First-principles data

DFT (PBEsol) gives the (11-20) surface of TlVC2 (R3m) (7.0 Å film) an electron affinity (EA) of 3.64 eV.
PBE+D3(BJ) gives a sheet of tantalum disulfide (TaS2) (R-3m) (3-layer stack) a workfunction of 5.10 eV. In experiments on TaS2 (P63/mmc), the work function is 5.6 eV.
RPBE predicts that the (001) Al4SiO8 surface (C2/m) (7.4 Å thick) has a theoretical bandgap of 2.51 eV. Experiment gives bulk Al4SiO8 (mullite, Pbam) a band gap of 7.7 eV (single crystal, 2:1-mullite).
hybrid DFT (HSE06) predicts that the (10-10) β-copper(I) iodide surface (P6_3mc) (14.5 Å thick) has an electron affinity (EA) of 2.64 eV. As measured, CuI (F-43m) has an electron affinity of 2.1 eV.